r²SCAN gives N replacing O in Fe3AuO (Cmcm) (on 1 of 6 sublattice sites) a ΔE_sub of 2.10 eV.
rev-vdW-DF2 gives a (010)-oriented surface of CuGeNO (Pmc21) (thickness t = 20.2 Å) a theoretical lowest direct bandgap of 1.131 eV.
EAM (force field) predicts that Zr2AuAl2 (P4/mbm) (remark: without LO-TO splitting) has a highest-frequency Γ mode without LO–TO splitting of 314 cm⁻¹.
GGA-PBEsol predicts that ordered Sc0.75In0.25N (C2/c) has a theoretical electronic band gap of 0.98 eV.
GW (G0W0@HSE06) predicts that a neutral Ga-on-In antisite in InGaAs2 (P-4m2) (32-atom cell) has a theoretical largest energy gap near the Fermi level of 0.780 eV and a theoretical ε(lowest unoccupied) − ε(highest occupied) of 0.780 eV. Measurements on Ga0.5In0.5As (alloy) find a band gap of 0.8 eV (polycrystal, 100 K, direct, n = 5e16 to 2.5e18 cm-3, photoconductivity).
HSE gives Zn2BiSbN4 (Pmn21) a theoretical electronic band gap of 1.63 eV.
MACE-MPA-0 (machine-learned potential) gives HfZr2Fe6Al3 (Immm) an isotropic aggregate VS of 3.354 km/s and a ΘD (elastic) of 460.2 K.
GGA-PBEsol gives Lu replacing Y in Y2GaTe (R-3m) (on 1 of 14 sublattice sites) an average DOS within approximately ±0.4 eV of the Fermi level of 0.451 states/eV per atom.
DFT-LDA gives a (001)-oriented surface of CsHS2O7 (P-1) (thickness t = 8.6 Å) an E_vac − E_VBM of 6.94 eV.
SevenNet-0 (machine-learned potential) predicts that potassium hexafluoroiridate(V) (R-3m) has an elastic stiffness coefficient c44 of 4.66 GPa, a Poisson's ratio (Hill) of 0.403, a longitudinal sound velocity vl (polycrystalline) of 2.179 km/s, an isotropic aggregate VS of 0.879 km/s and a ΘD (elastic) of 117.3 K.
MACE-MPA-0 (machine-learned potential) gives Ba2ScO4 (I4/mmm) a frequency of the lowest Γ-point optical mode (negative values denote imaginary frequencies) of 78.80 cm⁻¹.
HSE predicts that a neutral Cu vacancy (5-fold site) in RuCu2O5 (C2/m) (32-atom cell) has an average DOS within approximately ±0.4 eV of the Fermi level of 0.303 states/eV per atom.
DFT-LDA gives a neutral missing Si atom (site 1 of 8) in PbSi2 (P3m1) (simulation box of 36 atoms) an average DOS within approximately ±0.4 eV of the Fermi level of 0.227 states/eV per atom.
v2-sregTM gives a (110)-oriented surface of Zr2Co2Sn (Cmmm) (thickness t = 3.7 Å) (remark: doubtful) an average DOS within approximately ±0.2 eV of the Fermi level of 0.961 states/eV per atom.
DFT-LDA gives a (001)-oriented surface of SrNiGe2 (Cmcm) (thickness t = 4.2 Å) (remark: doubtful: it includes the strain energy of another functional's geometry) a surface formation energy of 1.23 J m-2.
vdW-DF3-opt1 gives a (100)-oriented surface of distorted perovskite strontium hafnium sulfide (thickness t = 10.6 Å) an E_vac − E_VBM of 6.19 eV.
DFT-LDA gives ZrMnZn2Cu2 (Imm2) a V/N of 13.4 Å³/atom.
GGA-PBEsol gives Re replacing Nb in tetragonal yttrium niobate (I41/a) (on 1 of 8 sublattice sites) a theoretical largest energy gap near the Fermi level of 2.286 eV and a theoretical ε(lowest unoccupied) − ε(highest occupied) of 0.594 eV. Measurements on undoped YNbO4 (monoclinic fergusonite, C2/c) find a band gap of 4.55 eV (powder, UV-vis diffuse reflectance).
GGA-PBEsol predicts that TiAgIn (P63/mmc) has an average DOS within approximately ±0.2 eV of the Fermi level of 0.946 states/eV per atom, a shear modulus (VRH average) of 49.57 GPa, a Young's modulus (Voigt–Reuss–Hill average) of 129.6 GPa, an elastic stiffness coefficient c11 of 198.7 GPa, an elastic stiffness coefficient c12 of 100.8 GPa and an elastic stiffness coefficient c13 of 58.19 GPa.
vdW-DF-cx predicts that a (001)-oriented surface of Ti2Pt3 (Cmcm) (thickness t = 9.2 Å) has a theoretical electronic band gap of 0.00 eV.
HSE predicts that Sr2CaMoN4 (Pmn21) has a theoretical largest energy gap near the Fermi level of 3.133 eV and a theoretical ε(lowest unoccupied) − ε(highest occupied) of 3.133 eV.
OFR2 predicts that Mn2Co3NiAu2N (Fmm2) (remark: doubtful: it includes the strain energy of another functional's geometry) has a formation energy from the elements of -0.08 eV/atom.
r²SCAN predicts that chalcopyrite copper aluminum diselenide (I-42d) has a CBM effective mass of 0.15 m_e.
GGA-PBEsol predicts that Ga replacing Al (site 2 of 2) in Fe4Al3Ge (P4/mmm) (on 1 of 12 sublattice sites) (remark: doubtful) has a total spin magnetic moment of the cell of 7.009 Bohr magnetons.
r2SCAN+D3(BJ) gives CdSb2Se4 (C2/m) (remark: doubtful) a unit-cell edge length c of 7.457 Å.
HISS predicts that Zr3AlC2 MAX phase has an average DOS within approximately ±0.4 eV of the Fermi level of 0.207 states/eV per atom.
WC predicts that Ge replacing Sb in a sheet of BiSbSeTe2 (on 1 of 7 sublattice sites) (remark: doubtful) has an electron work function of 5.02 eV.
DFT-LDA predicts that a neutral missing O atom in Sc3ZnO (P63/m) (30-atom supercell, elemental reference states) (remark: doubtful: it includes the strain energy of another functional's geometry) has an E_f of 6.68 eV.
GW (G0W0@r2SCAN) gives ordered In0.5Al0.5As (P3m1) a theoretical lowest direct bandgap of 1.480 eV.
DFT-LDA gives a sheet of W2S2SeTe (Cm) (1 layer) a harmonic mean of the directional hole effective masses of 0.476 m_e.
r2SCAN+SOC predicts that a neutral missing N atom in Ta2NbV3N6 (P-6) (36-atom supercell, elemental reference states) (remark: doubtful: it includes the strain energy of another functional's geometry) has an E_f of 3.59 eV.
HSE gives Ge replacing Pb (8-fold site) in antiferroelectric lead zirconate (on 1 of 8 sublattice sites) a ΔE_sub of 0.31 eV.